First-principles data

Q: What does r²SCAN give for TaNb4N5 in P-6m2 (-1% uniaxial strain along [11-20])?
A: The a-axis lattice constant is 2.950 Å, the c lattice constant is 14.41 Å, the D_calc is 9.580 g cm⁻³, the mean nearest-neighbour distance is 2.221 Å, the shortest bond length from Ta to its first coordination sphere is 2.218 Å and the maximum first-shell bond length around tantalum is 2.229 Å.

Q: What does GGA-PBEsol give for orthorhombic MnFePdNi5 in No. 71 ((010) biaxial strain, ε_∥ = +2.4%, ε_⊥ = 0)?
A: The density of electronic states g(E) within roughly 0.2 eV on either side of the Fermi level is 0.759 states/eV per atom, the spin polarisation near the Fermi level is -42.07 %, the max. atomic spin moment m_s is 3.313 μ_B, the strain energy per atom is 18.41 meV/atom and the average of the two in-plane principal stresses (tension taken as positive) is 10.35 GPa.

Task: estimate the GGA-PBEsol result for rhombohedral PtAu in No. 166.
Answer: density of electronic states g(E) within roughly 0.2 eV on either side of the Fermi level 0.591 states/eV per atom and average Fermi velocity 6.273 10⁵ m/s

Q: What does PBE+D3(BJ) give for tetragonal ordered CrSe0.25Te0.75 in No. 99?
A: The density of electronic states g(E) within roughly 0.2 eV on either side of the Fermi level is 0.753 states/eV per atom, the spin polarisation near the Fermi level is 53.58 % and the max. atomic spin moment m_s is 0.403 μ_B.

Q: What does GGA-PBEsol give for orthorhombic GaB2AsSb2 in No. 44 (remark: doubtful: the gap is so narrow that the bands may be inverted)?
A: The effective mass of electrons is 0.30 m0.

Q: What does SCAN give for trigonal HfMo2N3 in No. 164?
A: The density of electronic states g(E) within roughly 0.4 eV on either side of the Fermi level is 0.353 states/eV per atom.

Task: estimate the GGA-PBE result for tetragonal Fe8Co7Pd in No. 123.
Answer: heat of formation -0.05 eV per atom

Task: estimate the r²SCAN result for Ca2Ge in Fm-3m.
Answer: compression modulus 38 GPa

Q: What does PBE+D3(BJ) give for Cd4S2SeTe in P3m1 (P3m1 order with 10% unlike pairs)?
A: The theoretical bandgap is 0.00 eV.

Task: estimate the SCAN result for tetragonal BaCaNb2O6 in No. 99 (remark: doubtful: it includes the strain energy of another functional's geometry).
Answer: heat of formation -3.10 eV per atom

Q: What does GGA-PBEsol give for monoclinic In2Ga4P5As in No. 8?
A: The mean atomic volume is 22.2 Å³ per atom.

Q: What does LDA give for cubic PtPdSi in No. 216?
A: The lowest zone-centre optic mode frequency (negative when imaginary) is 187.1 cm^-1.

Task: estimate the SevenNet-l3i5 (machine-learned potential) result for cubic PtSi in No. 216.
Answer: heat of formation -0.43 eV per atom
Measurements on PtSi (Pnma) find a formation enthalpy of -120 kJ/mol (298.15 K).

Task: estimate the PET-MAD-S 1.6 (machine-learned potential) result for hexagonal Li2MgGa in No. 194.
Answer: mean atomic volume 18.9 Å³ per atom

Q: What does GGA-PBEsol give for tetragonal SrZrPd4Ga4 in No. 99 (-4.5% isotropic strain within the (001) plane)?
A: The density of electronic states g(E) within roughly 0.2 eV on either side of the Fermi level is 0.672 states/eV per atom.

Q: What does MACE-MPA-0 (machine-learned potential) give for L12 NbRh3?
A: The compression modulus is 265 GPa.